DFT results

ZrHf3 [Cmmm] was studied in PET-OMat-S (machine-learned potential) (remark: without LO-TO splitting), where its highest phonon wavenumber at q = 0 (without LO–TO splitting) equals 136 cm^-1.
Within optB88-vdW, AlCuZr [Imma] (remark: doubtful: a missing or small moment may come from starting with too little spin, or none) is found to have a magnetic moment of 0.0 μ_B/atom.
MgCd3S2Se2 [R3m] was studied in r2SCAN+D3(BJ)-ATM, where its m_h* (harmonic average over directions) equals 0.384 mₑ.
GaAlIn2Se4 [P1] was studied in DFT (PBEsol), where its transverse elastic wave velocity in the polycrystal equals 1.679 km s⁻¹ and its θ_D^el equals 188.3 K.
Ga2RhMg3 [Immm] (uniaxial strain ε = -1% along [100]) was studied in MACE-MPA-0 (machine-learned potential) (remark: doubtful: it relaxed to a cell whose proportions differ from the given one's by over 8%), where its E(ε) − E(0) equals 0.346 meV per atom and its uniaxial stress (+ tensile, − compressive) equals -0.624 GPa.
NiZnAl [P42/mmc] (on the lattice of NiZnGa) was studied in SCAN, where its N(E) within ~0.2 eV of E_F equals 0.351 states/eV per atom and its largest local spin magnetic moment μ_spin equals 0.000 Bohr magnetons.
monoclinic HfO2 [P2_1/c] (-1% equibiaxial strain in (010)) was studied in HSE06 hybrid DFT, where its theoretical minimum direct band gap equals 5.789 eV. Measurements on unstrained HfO2 (monoclinic, P21/c) find a smallest direct gap of 5.61 eV (powder, 300 K, diffuse reflectance).
VTiC [Cm] was studied in DFT (PBEsol), where its formation energy from the elements equals -0.6 eV per atom.
Within DFT (PBEsol), Ag2SrBaSe3 [Cm] is found to have a formation energy from the elements of -1.2 eV per atom.
ZnO [R3m] was studied in HSEsol, where its theoretical energy gap equals 2.4 eV. Experiment gives ZnO (P63mc) a band gap of 3.4 eV (298 K).
CuNaC2 [P4/mmm] was studied in r2SCAN+SOC, where its theoretical minimum direct band gap equals 1.130 eV.
HfB [P2_1/m] was studied in r2SCAN meta-GGA, where its theoretical energy gap equals 0.0 eV. When HfB (cubic, Fm-3m) is measured, the band gap is 0 eV (a metal, no gap).